Calculated properties

| Formula | Space group | Method | Remark | Result | experimental value |
|---|---|---|---|---|---|
| ZnAlAsSe | R3m | DFT-HSE06 | - | computed Eg^dir 2.43 eV | - |
| SrGa2B2O7 | Cmcm | DFT-HSE06 | - | computed Eg^dir 6.11 eV | - |
| Cs2LiNbS4 | Fddd | DFT-HSE06 | - | computed Eg^dir 3.31 eV | - |
| Ti(NO3)4 | P21/c | DFT-HSE06 | - | computed Eg^dir 4.72 eV | - |
| MgSnN2 | Pna21 | DFT-HSE06 | - | computed Eg^dir 2.32 eV; computed SOC-corrected band gap 2.32 eV; mass density 5.13 g/cm³; signed distance to the hull of all other phases (positive above) -35 meV/atom | MgSnN2 (alloy, Fm-3m): band gap 2.3 eV |
| alpha-Al2O3 | R-3c | PBE0 | - | computed Eg^dir 8.91 eV; mass density 4.00 g/cm³; signed distance to the hull of all other phases (positive above) -347 meV/atom | band gap 8.8 eV (α, 300 K), density 3.9 g/cm³ (trigonal) |
| BaZnCl4 | Pbcn | DFT-HSE06 | - | computed Eg^dir 6.25 eV; computed SOC-corrected band gap 6.23 eV | - |
| Tl2Cu2SnS4 | Ibam | r2SCANh | - | computed Eg^dir 1.53 eV; mass density 6.27 g/cm³; signed distance to the hull of all other phases (positive above) 17 meV/atom | - |
| HoCrO4Br | P-1 | r2SCAN+U | 4f levels left out | computed Eg^dir 0.89 eV; computed SOC-corrected band gap 0.73 eV | - |
| Cu2BeSiTe4 | I-42m | HSEsol | - | computed Eg^dir 1.12 eV; computed SOC-corrected band gap 0.64 eV; mass density 5.72 g/cm³; signed distance to the hull of all other phases (positive above) 16 meV/atom | - |
| beta-AgGaO2 | - | DFT-HSE06 | - | computed Eg^dir 1.90 eV; mass density 6.30 g/cm³; signed distance to the hull of all other phases (positive above) 43 meV/atom | band gap 2.1 eV (β) |
| SbO(AsO4) | P212121 | DFT-HSE06 | - | computed Eg^dir 3.95 eV; mass density 4.57 g/cm³; signed distance to the hull of all other phases (positive above) -96 meV/atom | - |